Calculated properties

| Crystal | Space group | System | Method | Remark | Result | experiment |
|---|---|---|---|---|---|---|
| Ta2Nb3CN4 | Amm2 | - | PBEsol | - | average volume per atom 10.8 Å3/atom | - |
| VW4N5 | I4/m | - | PBEsol | - | total magnetic moment per atom 0.22 μ_B/atom | - |
| B2 ScMg | Pm-3m | under uniaxial strain of +1% in the [110] direction | PBEsol | - | average DOS within approximately ±0.2 eV of the Fermi level 1.241 states/eV per atom; average electron speed at the Fermi level 3.016 10⁵ m/s; energy relative to the unstrained structure 0.424 meV atom⁻¹; uniaxial stress (+ tensile, − compressive) 0.654 GPa | - |
| Al3GaB2N6 | P3m1 | - | PBE | - | average volume per atom 9.3 Å3/atom | - |
| BaLi4Se2I2 | P4/mmm | - | MACE-MPA-0 (machine-learned potential) | - | K0 22 GPa | - |
| Ag | - | - | r²SCAN | - | C44 45.62 GPa; Poisson's ratio νH in the Hill approximation 0.369; longitudinal wave velocity of the polycrystalline aggregate 3.731 km s⁻¹; shear sound speed (polycrystalline) 1.700 km s⁻¹; Debye temperature from elastic constants 220.6 K | C44 = 46.1 GPa (single crystal), Poisson's ratio = 0.367 (isotropic), longitudinal speed of sound = 3.6 km/s (isotropic), transverse speed of sound = 1690 m/s, or 1.69 km/s (fcc), Debye temperature = 225 K (fcc, bulk value) |
| SiO2 | P6522 | under uniaxial strain of +0.75% in the [0001] direction | PBE | - | average volume per atom 18.5 Å3/atom | unstrained SiO2 (P3221): volume = 12.58 Å³/atom (298 K, diffraction) |
| BiAgCs2Br6 | Fm-3m | - | optB88-vdW | - | modulus of rigidity (Hill average) 9.72 GPa; VRH-averaged elastic modulus E 25.81 GPa; C11 45.44 GPa; C12 14.86 GPa; C44 7.11 GPa | Young's modulus = 22.6 GPa, C11 = 40.2 GPa (single crystal, 293 K, Brillouin light scattering), C12 = 19.4 GPa (single crystal, 293 K, Brillouin light scattering), C44 = 10.1 GPa (single crystal, 293 K, Brillouin light scattering) |
| Al2GaN3 | C222 | - | r²SCAN | - | a 4.415 angstrom; b-axis length 13.24 angstrom; c lattice constant 4.409 angstrom; density ρ 4.270 g/cm³; average nearest-neighbor distance 1.900 angstrom; smallest first-neighbour distance of nitrogen 1.887 angstrom | - |
| AlLu4LiSe8 | F-43m | +2.4% (110) biaxial strain, out-of-plane dimension fixed | PBEsol | - | average nearest-neighbor distance 2.587 angstrom; smallest first-neighbour distance of lutetium 2.721 angstrom; distance from Lu to its farthest first-shell neighbor 2.913 angstrom | - |
| SiGe | Ama2 | keeping the SiSn lattice | PBEsol | - | average nearest-neighbor distance 2.560 angstrom; ⟨dNN⟩ (Ge site, 4-fold coordination) 2.613 angstrom | - |
| Al4As3P | P3m1 | - | PBEsol | - | C13 38.55 GPa; C33 152.6 GPa; C44 31.97 GPa; Poisson's ratio νH in the Hill approximation 0.278; empirical-model Hv 5.949 GPa; longitudinal wave velocity of the polycrystalline aggregate 6.151 km s⁻¹ | - |
| TiTa2NbC4 | C2/m | +2% uniaxial strain along [100] | PBEsol | - | average DOS within approximately ±0.2 eV of the Fermi level 0.321 states/eV per atom; energy relative to the unstrained structure 6.202 meV atom⁻¹; uniaxial stress (+ tensile, − compressive) 9.437 GPa | - |
| Al2Nb3W3C4 | P3m1 | - | SevenNet-l3i5 (machine-learned potential) | - | minimum optical phonon frequency ω_min at the Γ point (imaginary modes negative) -81.21 cm-1 | - |
| Nb3Ge | Pm-3m | - | PBEsol | doubtful | average electron speed at the Fermi level 3.321 10⁵ m/s | - |
| Ca3AsSb | Pmm2 | - | B3LYP | - | computed direct band gap 1.792 eV | - |